Q: What does DFT-r2SCAN give for orthorhombic Y₃Rh₂Cu₂Zn₄ (space group No. 71)?
A: The atomic volume is 18 Å3/atom.

Task: estimate the DFT code (PBEsol) result for Si: silicon with 2 O and 2 P added, and 2 Si removed, in charge state +1, structure 4c76b0.
Answer: net change in energy since the start -2.06 eV

Task: estimate the VASP (PBEsol) result for GeSi grown at 800 °C with 10% Si and Ga doping of 10^20.1 cm⁻³.
Answer: decimal logarithm of the hole number density per cubic centimetre 20.10, log₁₀ of the solubility C_sol in cm⁻³ 20.87 and thermodynamic supersaturation -0.538 eV

Task: estimate the DFT code (PBEsol) result for Al2O3: α-Al2O3 with 1 Al and 1 H added, in charge state +2, structure be9a86.
Answer: net change in energy since the start 1.08 eV

Q: What does evGW0 from r2SCAN give for trigonal CaAl₁₂Si₄O₂₇ (space group No. 147)?
A: The evGW0 direct band gap is 9.60 eV.

Task: estimate the DFT-r2SCAN result for Ti5AlSb2 (space group I4/mcm).
Answer: ρ 5.95 g/cm^3, E_hull (compound itself excluded from the hull) -33 meV atom⁻¹, cohesive energy 4.58 eV atom⁻¹ and density of states at the Fermi level 0.69 per eV per atom

Task: estimate the DFT-r2SCAN result for trigonal Mn₃Si₂Te₆ (space group No. 163).
Answer: largest local moment 4.47 Bohr magnetons, net magnetization 0.19 T and magnetic energy difference ΔE = E_other − E_FM (lowest-energy other order) -51 meV per magnetic atom
Experiment gives Mn3Si2Te6 (P-31c) an ordered moment of 4.55 μB (for Mn, neutron diffraction).

Task: estimate the r2SCAN+rVV10 result for an orthorhombic KYb₃Si₅(010) slab (space group No. 63).
Answer: γ_surf 0.1 J/m2

Q: What does DFT-r2SCAN give for hexagonal ScNi₅ (space group No. 191)?
A: The ρ is 7.50 g/cm^3, the E_hull (compound itself excluded from the hull) is 13 meV atom⁻¹, the cohesive energy is 4.81 eV atom⁻¹ and the density of states at the Fermi level is 0.71 per eV per atom.

Task: estimate the DFT-r2SCAN result for NdPt2H2 (space group P6/mmm) (remark: 4f moments left out).
Answer: net spin moment 0.0 μB/atom

Task: estimate the r2SCAN+rVV10 result for trigonal CsCe₂N₃ (space group No. 164).
Answer: formation energy per atom -1.3 eV atom⁻¹

Q: What does DFT-r2SCAN give for trigonal Li₂CaO₂ (space group No. 164)?
A: The ρ is 2.74 g/cm^3, the E_hull (compound itself excluded from the hull) is 26 meV atom⁻¹ and the cohesive energy is 4.63 eV atom⁻¹.

Task: estimate the VASP (mBJ) result for 10 µm of 2H-BP, doped to 2e15 cm⁻³.
Answer: breakdown voltage (BV) 764 V, peak electric field at breakdown 0.965 MV/cm and electric field for an electron ionisation coefficient of 10⁴ cm⁻¹ 1.18 MV/cm

Q: What does DFT-PBEsol give for monoclinic LuPt₂Si₂ (space group No. 12)?
A: The atomic volume is 17 Å3/atom.
In experiments on LuPt2Si2 (I4/mmm), the volume is 16.67 Å³/atom (diffraction).

Task: estimate the DFT-r2SCAN result for a hexagonal BaLa₂Cu₆(0001) slab (space group No. 191).
Answer: workfunction 1.9 eV

Task: estimate the DFT-r2SCAN result for rhombohedral Th₂CN (space group No. 166).
Answer: formation energy per atom -1.1 eV atom⁻¹